DFT results

compound & symmetry & case & functional & volume [Å³/atom] & measured \\
\hline
magnesium metatitanate & C2/c, no. 15 & - & PBEsol & 11 & MgTiO3 (R-3): volume = 10.26 Å³/atom (diffraction) \\
Bi$_3$InS$_3$Se$_3$ & R3m, no. 160 & (001) biaxial strain, ε = -2% & PET-MAD-S 1.6+D3(BJ) (machine-learned potential) & 26 & - \\
layered perovskite distrontium ruthenate & - & (001) biaxial strain, ε = -4.5% & PBEsol & 12 & unstrained Sr2RuO4 (I4/mmm): volume = 13.75 Å³/atom (diffraction) \\
calcite CaCO3 & R-3c & - & r2SCAN & 12 & volume = 12.26 Å³/atom (diffraction) \\
niobium(V) oxide & P2$_1$/m, no. 11 & +1.2% [100] uniaxial strain & PBE+D3(BJ) & 13 & unstrained Nb2O5 (C2/c): volume = 11.91 Å³/atom (diffraction) \\
intermetallic AgSn & P3m1, no. 156 & - & PET-OMAD-S (machine-learned potential) & 21 & - \\
wurtzite zinc sulphide & P6$_3$mc, no. 186 & (0001) biaxial strain, ε = -2% & PBE & 20 & unstrained ZnS (P63mc): volume = 19.81 Å³/atom (diffraction) \\
gallium indium nitride Ga$_3$InN$_4$ & Cm, no. 8 & - & r2SCAN & 12 & - \\
InGa2AlO6 & Cm & - & PBEsol & 11 & - \\
niobium titanium tantalum carbide NbTi$_2$TaC$_4$ & Pmmm, no. 47 & under 16 GPa pressure & PBEsol & 10 & - \\
MgSiNSb & P3m1, no. 156 & +1% [0001] uniaxial strain & revPBE & 21 & - \\
NbSTe & F$\bar{4}$3m, no. 216 & - & PET-OMat-S (machine-learned potential) & 25 & - \\
TiHfCN & R3m, no. 160 & -1% [11$\bar{2}$0] uniaxial strain & PET-MAD-S 1.6 (machine-learned potential) & 11 & - \\
magnesium iron telluride Mg$_3$FeTe$_4$ & P$\bar{4}$m2, no. 115 & - & LDA & 30 & - \\
CuAu-ordered CuInS2 & P-4m2 & at 2 GPa & PET-MAD-S 1.6 (machine-learned potential) & 21 & CuInS2 (I-42d) at ambient pressure: volume = 21.20 Å³/atom (diffraction) \\
PbSrTa2O6 & P4/mmm & -0.75% biaxial strain in the (110) plane & r2SCAN & 13 & - \\
Mg$_2$SeTe & R3m, no. 160 & - & r2SCAN & 30 & - \\
Hf2MoNb2N5 & I4mm & - & PET-OMAD-S (machine-learned potential) & 11 & - \\
intermetallic Ir$_7$Ni & C2/m, no. 12 & (100) biaxial strain, ε = +2.4% & TPSS & 14 & - \\
Sc2BiO4Cl & P4/mmm & - & MACE-MPA-0 (machine-learned potential) & 18 & - \\
chromium manganese germanide Cr$_3$Mn$_3$Ge$_2$ & P$\bar{6}$m2, no. 187 & - & PBE & 12 & - \\
HfTiGe2Si2 & F222 & +1.2% biaxial strain in the (001) plane & PBEsol & 16 & - \\
RuTe2 & Pa-3 & +2% biaxial strain in the (001) plane & PBE & 23 & unstrained RuTe2 (Pa-3): volume = 21.75 Å³/atom (diffraction) \\
Mg$_2$SSe & P3m1, no. 156 & under 2 GPa pressure & PET-OMAD-S (machine-learned potential) & 23 & - \\